Simulation summary

Q: What does bond-order (force field) give for ordered CdSe0.5Te0.5 in R3m (+2.4% (0001) biaxial strain) (remark: without LO-TO splitting)?
A: The top zone-centre optical mode is 208 cm^-1.

Task: estimate the PBE result for B2 NiGa in Pm-3m.
Answer: volume 12.4 Å^3/atom
Measurements on it find a volume of 12.02 Å³/atom (diffraction).

Task: estimate the PBE+U result for KBaFeO3 in Cmce.
Answer: volume 18.5 Å^3/atom
Experimentally, it has a volume of 17.81 Å³/atom (diffraction).

Q: What does PBE+U give for Na3VF7 in P4/mbm?
A: The E_form is -2.98 eV atom⁻¹.

Task: estimate the PET-OMat-S (machine-learned potential) result for B4SbAs2P in P-42m.
Answer: volume 14.4 Å^3/atom

Q: What does PET-MAD-S 1.6+D3(BJ) (machine-learned potential) give for aluminum antimonide (AlSb)?
A: The volume is 29.1 Å^3/atom.
Experimentally, AlSb (F-43m) has a volume of 28.86 Å³/atom (diffraction).

Task: estimate the HSE06@PBE result for BaSrHf2O6 in Fm-3m (-3.6% (001) biaxial strain).
Answer: theoretical direct band gap 5.380 eV

Q: What does SevenNet-l3i5+D3(BJ) (machine-learned potential) give for CdZnSeTe in Pmm2 (-2.4% (100) biaxial strain)?
A: The lowest optical phonon frequency at Γ (imaginary shown as negative) is 34.15 cm^-1.

Task: estimate the r2SCAN result for Lu2TaNbO8 in Immm.
Answer: unit cell dimension a 6.403 Å, b lattice parameter 6.851 Å, c lattice constant 7.032 Å, ρ_calc 8.095 g cm⁻³, mean nearest-neighbour distance 2.014 Å and minimum first-shell coordination distance d_min of Ta 1.951 Å

Task: estimate the r2SCAN result for magnesium niobate (MgNb2O6) in P2/c (remark: doubtful: it includes the strain energy of another functional's geometry).
Answer: relative energy vs. Pbcn ordering 89.65 meV atom⁻¹

Q: What does rigid-ion Morse (force field) give for ordered Mg0.25Zn0.75O in P-43m (ε_[001] = -3%, uniaxial)?
A: The energy relative to the unstrained structure is 1.172 meV atom⁻¹ and the axial stress under uniaxial loading (tensile positive) is -0.965 GPa.

Task: estimate the LDA result for IrNiSi2 in P4mm.
Answer: E_form -0.55 eV atom⁻¹

Task: estimate the PBE result for ordered Sn0.75Si0.25O2 in P2/m (constrained to the Sn3GeO8 lattice).
Answer: theoretical E_g 0.64 eV

Q: What does SevenNet-0 (machine-learned potential) give for a two-dimensional crystal of germanium(II) oxide (GeO) (constrained to the NiO lattice)?
A: The lowest optical phonon frequency at Γ (imaginary shown as negative) is -164.4 cm^-1.

Task: estimate the PET-OMat-S (machine-learned potential) result for HfWN2 in P-6m2.
Answer: lowest optical phonon frequency at Γ (imaginary shown as negative) 67.21 cm^-1

Task: estimate the SevenNet-0 (machine-learned potential) result for GeHf2N4 in Pm.
Answer: volume 14.9 Å^3/atom

Q: What does PBE+rVV10L give for ordered Ge0.3125Si0.6875 in Pm?
A: The theoretical direct band gap is 0.514 eV.

Task: estimate the PBE+D3 result for barium disilicide (BaSi2) in P6/mmm.
Answer: theoretical E_g 0.00 eV
Experimentally, BaSi2 (Pnma) has a band gap of 1.24 eV (diffuse reflectance).

Q: What does PBEsol give for Hf3N2O3 in Cmc21?
A: The theoretical E_g is 3.27 eV.

Task: estimate the PBE result for Fe2GaB2 in Cmmm.
Answer: E_form -0.22 eV atom⁻¹

Q: What does PBEsol give for a sheet of PtTe2 (+1.5% uniaxial strain along a shortest lattice vector)?
A: The electron affinity χ is 4.07 eV.

Task: estimate the LDA (VWN) result for VNiSi in F-43m (+4.5% (111) biaxial strain).
Answer: net spin moment 0.30 μB/atom

Q: What does LDA give for La2LuAlO6 in C2/m?
A: The E_form is -3.78 eV atom⁻¹.

Task: estimate the MACE-MPA-0 (machine-learned potential) result for Sr2HfRuO6 in C2/m.
Answer: lowest optical phonon frequency at Γ (imaginary shown as negative) 55.68 cm^-1

Task: estimate the PBE result for Ti2NbVO8 in C2/m (under 3 GPa).
Answer: unit cell dimension a 9.325 Å, b lattice parameter 5.941 Å, c lattice constant 4.665 Å, ρ_calc 4.723 g cm⁻³, mean nearest-neighbour distance 1.973 Å and minimum first-shell coordination distance d_min of V 1.983 Å

Task: estimate the PBE result for CdZn3S2Te2 in P-4m2 (+0.8% (001) biaxial strain).
Answer: volume 26.1 Å^3/atom

Task: estimate the PBE result for Ho3Co3GaGe8 in Pm-3m.
Answer: E_form -0.33 eV atom⁻¹

Q: What does r2SCAN give for Hf2TiVO8 in Cm (remark: doubtful)?
A: The directional harmonic mean hole mass ⟨1/m_h*⟩⁻¹ is 4.468 m_0.

Q: What does TPSS give for HfZr3C2N2 in Cm (+1.5% (100) biaxial strain)?
A: The theoretical E_g is 0.00 eV.

Q: What does PBEsol give for CoZnOS in P3m1 (+2.4% (0001) biaxial strain)?
A: The volume is 15.1 Å^3/atom.

Task: estimate the rev-vdW-DF2 result for Sn4SSe2Te in Pm.
Answer: E_form -0.44 eV atom⁻¹

Task: estimate the GLLB-SC result for cubic perovskite cesium tin tribromide.
Answer: theoretical direct band gap 0.727 eV